Simulation summary

We ran rVV10 on GaIn3Se3S (P3m1) (-1% isotropic strain within the (0001) plane) and found that its average volume per atom is 28 Å³ per atom. When In5As3Sb2 (I-4m2) is calculated with PBEsol, the average volume per atom is 31 Å³ per atom. When zinc-blende ZnSe (F-43m) is calculated with Stillinger-Weber (force field), the average volume per atom is 23 Å³ per atom. When it is measured, the volume is 22.76 Å³/atom (diffraction). When tantalum arsenide (TaAs) (I41md) (-1% isotropic strain within the (001) plane) is calculated with MACE-MPA-0 (machine-learned potential), the average volume per atom is 17 Å³ per atom. We ran PBE on GeY2S4 (I-4m2) and found that its average volume per atom is 24 Å³ per atom. When Hf3Si3N8 (R3) (+2.25% uniaxial strain along [0001]) is calculated with PBE, the average volume per atom is 12 Å³ per atom. When NaRb3H4 (Pmmm) (-1% uniaxial strain along [010]) is calculated with PBE, the average volume per atom is 24 Å³ per atom. We ran SCAN on GaBP2 (P-4m2) (at 5 GPa) and found that its average volume per atom is 15 Å³ per atom.